Task: estimate the DFT (r2SCAN) result for barium tantalum oxide (Ba2TaO4) (I4/mmm, No. 139).
Answer: calculated bandgap energy 0.0 eV

Task: estimate the DFT (r2SCAN) result for Ac4C9 (I-43d).
Answer: calculated bandgap energy 0.6 eV

Q: What does PBE0 give for AlY2BaO4N (I4/mcm, No. 140)?
A: The calculated bandgap energy is 3.2 eV.

Task: estimate the hybrid DFT (HSE06) result for Ge2S3 (P-31m, No. 162).
Answer: calculated bandgap energy 3.2 eV

Q: What does optB86b-vdW give for SnSb2Te4 (R-3m, No. 166)?
A: The calculated bandgap energy is 0.1 eV.

Task: estimate the hybrid DFT (HSE06) result for In3Li3SiTe4Se4 (P2, No. 3).
Answer: calculated bandgap energy 2.7 eV

Task: estimate the hybrid DFT (HSE06) result for barium lanthanum oxide (BaLa2O4) (Fd-3m, No. 227).
Answer: calculated bandgap energy 4.9 eV

Q: What does DFT (r2SCAN) give for LiSi2N3 (Cmc21)?
A: The calculated bandgap energy is 5.8 eV.
In experiments on it, the band gap is 6.4 eV (powder).

Task: estimate the hybrid DFT (HSE06) result for scandium hafnium oxide (Sc2HfO5) (P-1, No. 2).
Answer: calculated bandgap energy 5.8 eV

Task: estimate the hybrid DFT (HSE06) result for Mg3AsN (P63/mmc, No. 194).
Answer: calculated bandgap energy 0.3 eV

Q: What does hybrid DFT (HSE06) give for CrSi2-type Al2W?
A: The calculated bandgap energy is 0.0 eV.

Task: estimate the hybrid DFT (HSE06) result for sodium dysprosium magnesium selenide (NaDyMgSe3) (P21/c, No. 14) (remark: 4f levels left out).
Answer: calculated bandgap energy 2.8 eV

Q: What does hybrid DFT (HSE06) give for radium titanium oxide (Ra4TiO6) (I4/mmm, No. 139)?
A: The calculated bandgap energy is 2.9 eV.

Task: estimate the DFT (r2SCAN) result for Hf6NTe2 (P21212) (no spin).
Answer: calculated bandgap energy 0.0 eV

Task: estimate the r2SCAN+rVV10 result for In2C3N6 (P63/mcm, No. 193).
Answer: calculated bandgap energy 1.1 eV

Task: estimate the r2SCAN+rVV10 result for Ca3BiI3 (P63/mmc).
Answer: calculated bandgap energy 0.1 eV

Task: estimate the PBE0 result for NdTaO4 (P21/c) (remark: 4f levels left out).
Answer: calculated bandgap energy 6.0 eV

Task: estimate the hybrid DFT (HSE06) result for CuBiAgSbS4 (Pmn21, No. 31).
Answer: calculated bandgap energy 1.6 eV

Task: estimate the hybrid DFT (HSE06) result for MgBe3SiN4 (P21/m).
Answer: calculated bandgap energy 4.3 eV

Q: What does DD-RSH-CAM with spin-orbit coupling give for spinel Sc2ZnSe4?
A: The calculated bandgap energy is 1.2 eV.
Experimentally, it has a band gap of 1.35 eV (powder, diffuse reflectance).

Q: What does DFT (r2SCAN) give for TiWPb (P4/nmm)?
A: The calculated bandgap energy is 0.0 eV.

Q: What does hybrid DFT (HSE06) give for half-Heusler RuZrTe?
A: The calculated bandgap energy is 1.8 eV.

Q: What does hybrid DFT (HSE06) give for La5Au2Bi3Sb2 (I4/mmm)?
A: The calculated bandgap energy is 0.0 eV.

Task: estimate the DD-r2SCANH with spin-orbit coupling result for KBTeO5 (Pna21, No. 33).
Answer: calculated bandgap energy 5.9 eV

Q: What does DFT (r2SCAN) give for FeCo2B3 (Pnma)?
A: The calculated bandgap energy is 0.0 eV.

Task: estimate the HSE06+D3 result for ordered In0.5Ga1.5O3 (R3m, No. 160).
Answer: calculated bandgap energy 3.6 eV
In experiments on In0.5Ga1.5O3 (alloy), the band gap is 4.55 eV (film).

Task: estimate the hybrid DFT (HSE06) result for barium bismuth ruthenium oxide (BaBi2Ru8O24) (R-3, No. 148).
Answer: calculated bandgap energy 2.0 eV

Task: estimate the hybrid DFT (HSE06) result for lithium magnesium hafnium nitride (Li2Mg2Hf3N6) (P3m1, No. 156).
Answer: calculated bandgap energy 0.9 eV

Q: What does hybrid DFT (HSE06) give for RbMgSb (Cmcm)?
A: The calculated bandgap energy is 1.6 eV.

Q: What does hybrid DFT (HSE06) give for potassium molybdenum nitride (KMoN2) (C2/c, No. 15)?
A: The calculated bandgap energy is 0.6 eV.

Task: estimate the hybrid DFT (HSE06) result for sodium lead chloride (Na2Pb5Cl12) (C2/m, No. 12).
Answer: calculated bandgap energy 3.9 eV

Q: What does hybrid DFT (HSE06) give for Zr6CuBi6S19Cl5 (Pmn21, No. 31)?
A: The calculated bandgap energy is 2.0 eV.